Q: What does r2SCAN give for cubic zirconium carbide (+3% biaxial (001) strain at constant perpendicular cell length)?
A: The resistivity times mean free path, ρλ (along c) is 33.94 10⁻¹⁶ Ω m², the energy relative to the unstrained cell is 38.65 meV/atom and the mean in-plane stress, positive in tension is 14.56 GPa.

Q: What does MACE-MPA-0 (machine-learned potential) give for In2ScN3 (space group P-3m1, No. 164)?
A: The elastic constant C44 is 77.75 GPa, the Poisson's ratio (Hill average) is 0.258, the longitudinal speed of sound in a polycrystal is 6.412 km/s, the transverse speed of sound in a polycrystal is 3.663 km/s and the elastic Debye temperature is 522.2 K.

Task: estimate the PBE0@PBE result for calcium selenide (space group Fm-3m, No. 225) (at the lattice parameters of CaS).
Answer: theoretical smallest direct gap 4.546 eV
In the lab, unstrained CaSe (Fm-3m) shows a smallest direct gap of 4.9 eV.

Q: What does PBE give for CuRu3 (space group P4/mmm, No. 123)?
A: The energy of formation is 0.23 eV per atom.

Task: estimate the GW (G0W0@PBE) result for GaBP2 (space group P-4m2, No. 115).
Answer: theoretical band gap 1.10 eV

Q: What does r2SCAN give for hexagonal close-packed lutetium (+2% (0001) biaxial strain)?
A: The resistivity times mean free path, ρλ (in the basal plane) is 15.73 10⁻¹⁶ Ω m², the resistivity times mean free path, ρλ (along c) is 6.151 10⁻¹⁶ Ω m², the energy relative to the unstrained cell is 8.157 meV/atom and the mean in-plane stress, positive in tension is 2.197 GPa.

Task: estimate the rSCAN result for MgPt (space group P-6m2, No. 187) (at the lattice parameters of LiPt).
Answer: density of states within about 0.2 eV of the Fermi level 0.426 states/eV per atom and mean Fermi velocity 8.643 10⁵ m/s

Q: What does rigid-ion Morse (force field) give for zinc oxide (space group F-43m, No. 216) (at 5 GPa)?
A: The volume is 11.3 Å³ per atom.
As measured, ZnO (P63mc) at ambient pressure has a volume of 11.90 Å³/atom (293 K, diffraction).

Task: estimate the PBEsol result for wurtzite aluminum nitride (space group P63mc, No. 186) (at 10 GPa).
Answer: change in volume -4.442 %

Task: estimate the PBEsol result for antifluorite potassium selenide (at 2 GPa).
Answer: Poisson's ratio (Hill average) 0.351, longitudinal speed of sound in a polycrystal 3.797 km/s, transverse speed of sound in a polycrystal 1.819 km/s and elastic Debye temperature 189.2 K

Q: What does PBEsol give for rock-salt tantalum carbide (space group Fm-3m, No. 225) (+3.6% strain along [001], no Poisson relaxation)?
A: The mean distance to the nearest neighbour is 2.220 Å, the shortest distance from Ta to its first shell of neighbours is 2.220 Å and the longest distance from Ta to its first shell of neighbours is 2.300 Å.

Task: estimate the LDA result for A7 antimony (at 0.5 GPa).
Answer: Drude plasma energy (mean over directions) 2.683 eV, Drude plasma energy (in the basal plane) 2.994 eV, Drude plasma energy (along c) 1.915 eV, resistivity times mean free path, ρλ (mean over directions) 65.03 10⁻¹⁶ Ω m², resistivity times mean free path, ρλ (in the basal plane) 54.48 10⁻¹⁶ Ω m² and resistivity times mean free path, ρλ (along c) 106.1 10⁻¹⁶ Ω m²